- Zn3HgS2Te2 (space group P3m1, trigonal): PBEsol lattice parameter a 4.133 Å, c lattice constant 13.56 Å
- Ta2Te (space group P4/nmm, tetragonal): rev-vdW-DF2 lattice parameter a 3.448 Å, c lattice constant 10.90 Å, mass density 12.54 g cm⁻³, mean nearest-neighbour (NN) spacing 2.883 Å, average interlayer distance d 10.90 Å
- willemite-II Si3N4, point defect Ga_Si, substitution level 1/12: r2SCAN lattice parameter a 6.489 Å, average distance from the dopant site to its 4 nearest neighbors 1.904 Å, per-atom volume change ΔV/V_0 2.203 %
- Bi2O2Se (space group I4/mmm): PBE lattice parameter a 3.926 Å, c lattice constant 12.42 Å, mass density 9.175 g cm⁻³, mean nearest-neighbour (NN) spacing 2.538 Å, mean Bi–neighbor distance (4 nearest neighbors) 2.341 Å [measured: a = 3.886, c = 12.207 Å (high-resolution X-ray diffraction)]
- Al2AsBi (space group R3m, rhombohedral): PBE lattice parameter a 4.292 Å, c lattice constant 21.14 Å, mass density 4.991 g cm⁻³, mean nearest-neighbour (NN) spacing 2.565 Å, mean As–neighbor distance (4 nearest neighbors) 2.560 Å
- TiMoN2 (space group Pmm2): r2SCAN lattice parameter a 2.771 Å, b-axis length 2.865 Å, c lattice constant 4.946 Å
- Ga3AlN3As (space group P3m1, trigonal): PBE lattice parameter a 3.348 Å, c lattice constant 11.50 Å
- TaZrN, thin (100)-oriented layer, slab thickness of about 8 Å: PBEsol lattice parameter a 3.079 Å, b-axis length 9.157 Å, mean nearest-neighbour (NN) spacing 2.115 Å, distance between the outermost atomic planes 6.145 Å
- SnSi2Ge3 (space group P3m1, trigonal), point defect B_Si (site 1 of 2), x_B = 25%: LDA lattice parameter a 3.891 Å, c lattice constant 9.833 Å, average distance from the dopant site to its 4 nearest neighbors 2.222 Å, per-atom volume change ΔV/V_0 -6.482 %
- A15 Nb3Ga (space group Pm-3n, cubic), point defect Sb_Ga, substitution level 1/8: PBEsol lattice parameter a 5.133 Å, average distance from the dopant site to its 12 nearest neighbors 2.918 Å, per-atom volume change ΔV/V_0 1.020 %
- HfZrO4 (space group Pc), F substituting for O (site 4 of 4), 6.25% F: PBE lattice parameter a 5.196 Å, b-axis length 5.218 Å, c lattice constant 5.362 Å, average distance from the dopant site to its 3 nearest neighbors 2.214 Å, per-atom volume change ΔV/V_0 0.533 %
- MnZnS2 (space group P3m1), Ag substituting for Mn, 1 in 9: PBEsol (remark: not the ground state) lattice parameter a 3.830 Å, c lattice constant 6.339 Å, average distance from the dopant site to its 4 nearest neighbors 2.466 Å, per-atom volume change ΔV/V_0 -0.657 %
- TiNbH4 (space group R-3m), Zr substituting for Ti, 1 in 4: PBEsol lattice parameter a 3.182 Å, c lattice constant 15.57 Å, average distance from the dopant site to its 8 nearest neighbors 2.026 Å, per-atom volume change ΔV/V_0 3.281 %
- ordered W0.5Mo0.5O2 (space group P-6m2, hexagonal), point defect Bi_W, substitution level 1/4: PBE+D3(BJ) lattice parameter a 2.909 Å, c lattice constant 9.889 Å, average distance from the dopant site to its 6 nearest neighbors 2.291 Å, per-atom volume change ΔV/V_0 4.974 %
- ordered Ge0.5Si0.5O2 (space group Cmmm, orthorhombic): r2SCAN lattice parameter a 6.047 Å, b-axis length 6.112 Å, c lattice constant 2.776 Å, mass density 5.332 g cm⁻³, mean nearest-neighbour (NN) spacing 1.804 Å, minimum distance between any two atoms 1.794 Å
- GaBAs2 (space group P-4m2, tetragonal), point defect Si_B, substitution level 1/8: PBE lattice parameter a 3.755 Å, c lattice constant 5.437 Å, average distance from the dopant site to its 4 nearest neighbors 2.439 Å, per-atom volume change ΔV/V_0 3.025 %
- TaMoS2Te2 (space group P-6m2, hexagonal), point defect Sc_Mo, substitution level 1/4: rev-vdW-DF2 lattice parameter a 3.435 Å, c lattice constant 13.01 Å, average distance from the dopant site to its 6 nearest neighbors 2.566 Å, per-atom volume change ΔV/V_0 2.237 %
- ordered Si0.5Ge0.5 (space group Pmma, orthorhombic): LDA lattice parameter a 3.896 Å, b-axis length 3.905 Å, c lattice constant 5.502 Å, mass density 3.995 g cm⁻³, mean nearest-neighbour (NN) spacing 2.370 Å, minimum interatomic distance excluding H atoms 2.352 Å
- rutile GeO2: PBE lattice parameter a 4.489 Å, c lattice constant 2.911 Å [measured: a = 4.4, c = 2.87 Å (C4 (rutile) type)]
- corundum-type In2O3 (space group R-3c, rhombohedral): r2SCAN lattice parameter a 5.518 Å, c lattice constant 14.59 Å, mass density 7.189 g cm⁻³, mean nearest-neighbour (NN) spacing 2.134 Å, minimum distance between any two atoms 2.134 Å [measured: a = 5.49, c = 14.52 Å (corundum type), density = 7.31 g/cm³ (rhombohedral)]
- WSiC2 (space group P3m1, trigonal), point defect As_C (next to 4 Si), (0001) biaxial strain ε_∥ = -0.5% (ordered-cell indexing), 1 of 16 sublattice sites: PBEsol lattice parameter a 3.077 Å, c lattice constant 11.33 Å, average distance from the dopant site to its 4 nearest neighbors 2.252 Å, per-atom volume change ΔV/V_0 1.857 %
- Hg2ZnTe3 (space group P1): r2SCAN lattice parameter a 4.527 Å, b-axis length 7.870 Å, c lattice constant 11.99 Å
- Sc2Al (space group P63/mmc, hexagonal): PBE lattice parameter a 4.894 Å, c lattice constant 6.155 Å, mass density 3.040 g cm⁻³, mean nearest-neighbour (NN) spacing 2.910 Å, minimum distance between any two atoms 2.826 Å [measured: a = 4.888, c = 6.166 Å (Ni2In type, powder, X-ray diffraction)]
- RuSe2 (space group Pnnm, orthorhombic), point defect I_Se, x_I = 12.5%: PBE lattice parameter a 5.055 Å, b-axis length 6.092 Å, c lattice constant 3.834 Å, average distance from the dopant site to its 4 nearest neighbors 2.671 Å, per-atom volume change ΔV/V_0 5.460 %
- SnGe2SiO8 (space group Cmmm, orthorhombic): r2SCAN lattice parameter a 6.218 Å, b-axis length 6.336 Å, c lattice constant 5.847 Å
- ScSbSeTe2, nanosheet: PBEsol lattice parameter a 4.060 Å, distance between the outermost atomic planes 6.828 Å
- Pb4SnSe5 (space group R-3m, rhombohedral): PBE lattice parameter a 4.375 Å, c lattice constant 53.60 Å
- KF (space group Fm-3m): PBE lattice parameter a 5.413 Å, mass density 2.433 g cm⁻³, mean nearest-neighbour (NN) spacing 2.707 Å, minimum distance between any two atoms 2.707 Å [measured: a = 5.347 Å (298 K), density = 2.5 g/cm³ (specific gravity)]
- InVC2 (space group P3m1, trigonal): PBE lattice parameter a 3.510 Å, c lattice constant 10.53 Å
- ordered InP0.8Sb0.2 (space group I-4m2, tetragonal), point defect Mg_In (site 3 of 3), x_Mg = 10%: PBEsol lattice parameter a 4.193 Å, c lattice constant 30.60 Å, average distance from the dopant site to its 4 nearest neighbors 2.530 Å, per-atom volume change ΔV/V_0 -0.664 %
- Na3Li3Cl4I2 (space group P2/m, monoclinic): PBEsol lattice parameter a 6.931 Å, b-axis length 3.996 Å, c lattice constant 9.692 Å, mass density 3.003 g cm⁻³, mean nearest-neighbour (NN) spacing 2.721 Å, conventional unit-cell parameter β 90.39 °
- ordered Cd0.5Zn0.5O (space group R3m, rhombohedral), point defect Sn_Cd, x_Sn = 14.3%: r2SCAN lattice parameter a 3.375 Å, c lattice constant 17.13 Å, average distance from the dopant site to its 4 nearest neighbors 2.082 Å, per-atom volume change ΔV/V_0 0.438 %